Within Stillinger-Weber (force field), HgZn<sub>2</sub>CdSSe<sub>3</sub> in Cm, no. 8 is found to have a lowest optical phonon at the zone centre (negative if imaginary) of 61.00 cm⁻¹. Co4CuAgAl4 in Pm was studied in DFT-HSE06 (remark: doubtful: the cell isn't fully relaxed), where its formation energy equals -0.13 eV per atom. Within DFT-HSE06, PdCaF<sub>6</sub> (palladium calcium fluoride) in R-3, no. 148 is found to have a calculated smallest direct gap of 4.360 eV. In the lab, CdZn3Se4 (alloy, F-43m) shows a band gap of 2.46 eV (film, 15 K, photoluminescence). CdZn<sub>3</sub>Se<sub>4</sub> (cadmium zinc selenide) in P-4m2, no. 115 was studied in PBEsol+U, where its calculated band gap equals 1.17 eV. Within MACE-MPA-0 (machine-learned potential), Ta2HfAl9 in Fmmm is found to have a formation energy of -0.35 eV per atom. Within r2SCAN+rVV10, PbSi3 in C2/m is found to have a calculated band gap of 0.00 eV. In5GaAs6 in P3m1 was studied in DFT-r2SCAN (remark: without LO-TO splitting), where its highest zone-center phonon frequency equals 248 cm⁻¹. Within DFT-PBEsol, AgTlTe (silver thallium telluride) in P-6m2, no. 187 (remark: without LO-TO splitting) is found to have a highest zone-center phonon frequency of 156 cm⁻¹. Within r2SCAN+rVV10, 2H-WTe<sub>2</sub> in P6<sub>3</sub>/mmc, no. 194 (+1.6% uniaxial deformation along [0001], cell otherwise fixed) is found to have an energy relative to the unstrained cell of 0.822 meV/atom and a uniaxial stress, positive in tension of 0.611 GPa. Within WC, Lu<sub>2</sub>ZrO<sub>5</sub> (lutetium zirconium oxide) in C2/c, no. 15 is found to have a calculated band gap of 4.06 eV. In experiments on KAlO2 (Pbca), the volume is 14.35 Å³/atom (300 K, diffraction). KAlO<sub>2</sub> (potassium aluminum oxide) in Pna2<sub>1</sub>, no. 33 was studied in DFT-r2SCAN, where its volume equals 14.5 Å³ per atom. Cu<sub>2</sub>HgSnS<sub>2</sub>Te<sub>2</sub> in Fmm2, no. 42 was studied in DFT-r2SCAN, where its lattice constant a equals 8.377 Å, its lattice constant b equals 8.394 Å, its lattice constant c equals 11.66 Å, its density equals 6.201 g/cm³ and its mean distance to the nearest neighbour equals 2.456 Å.